Calculated properties

PBE run on orthorhombic Sn2Ni2Cu3Ag (#38), ε_biax = -1.5% in the (010) plane finished: volume = 14.7 Å³/atom
LDA run on CuAu-ordered GaSb0.5As0.5 (#115) finished: volume = 25.2 Å³/atom
SevenNet-l3i5+D3(BJ) (machine-learned potential) run on tetragonal Ga2InAsSb2 (#119), ε_[100] = +0.5%, uniaxial finished: volume = 28.6 Å³/atom
MACE-MPA-0 (machine-learned potential) run on CdMnSeTe (I-4m2) (remark: not the ground state) finished: volume = 31.3 Å³/atom
PBE run on rhombohedral ordered K0.5Li0.5TaO3 (#146), at p = 6 GPa finished: volume = 12.0 Å³/atom
PBE run on HP3-silicon(IV) sulfide, ε_biax = +0.8% in the (001) plane finished: volume = 23.3 Å³/atom [expt.: unstrained SiS2 (I-42d): volume = 21.34 Å³/atom (diffraction)]
PET-MAD-S 1.6 (machine-learned potential) run on tetragonal LuYB4C4 (#83) finished: volume = 10.0 Å³/atom
PBE run on rock-salt zinc(II) sulfide (#225) finished: volume = 16.7 Å³/atom [expt.: ZnS (10-layer polytype, P63mc): volume = 19.76 Å³/atom (diffraction)]
PBE+D3(BJ) run on rhombohedral As2STe2 (#160) finished: volume = 23.9 Å³/atom
PBEsol run on trigonal InAuNi (#156) finished: volume = 16.3 Å³/atom
CHGNet 0.3.0 (machine-learned potential) run on cubic perovskite RbMnF3 (Pm-3m), +1% uniaxial strain along [110] finished: volume = 15.9 Å³/atom
PBEsol run on monoclinic AlCuAg (#12), ε_biax = +3% in the (001) plane finished: volume = 14.3 Å³/atom
PET-OMat-S (machine-learned potential) run on tetragonal Sc5In2N7 (#119) finished: volume = 15.1 Å³/atom
PBE run on cubic Ba3SiSe (#221) finished: volume = 46.5 Å³/atom
rev-vdW-DF2 run on tetragonal ordered InP0.5As0.5 (#115) finished: volume = 27.9 Å³/atom
PBE run on MnFe3 (P4/mmm), +1% biaxial strain in the (110) plane finished: volume = 11.4 Å³/atom
PBE run on trigonal ZrSi5Ge6 (#156) finished: volume = 23.2 Å³/atom
PBEsol run on rhombohedral Sr2NCl (strontium nitride chloride) (#166) finished: volume = 22.5 Å³/atom [expt.: volume = 22.81 Å³/atom (diffraction)]
PET-OMat-S (machine-learned potential) run on ZrHfFe4 (F-43m) finished: volume = 14.2 Å³/atom
PBEsol run on Pt2Pd2GeSi3 (Pm) finished: volume = 15.3 Å³/atom
LDA+U run on rhombohedral TiBi2PbO6 (#146), ε_biax = +1% in the (0001) plane finished: volume = 14.6 Å³/atom
PBEsol run on orthorhombic ordered Zr0.5Ti0.5O2 (#65) finished: volume = 11.5 Å³/atom
PET-OMAD-S (machine-learned potential) run on Cs2ZrBrI5 (I4mm) finished: volume = 41.4 Å³/atom
PBEsol run on cubic Pd3Ge (#225), at p = 15 GPa finished: volume = 13.6 Å³/atom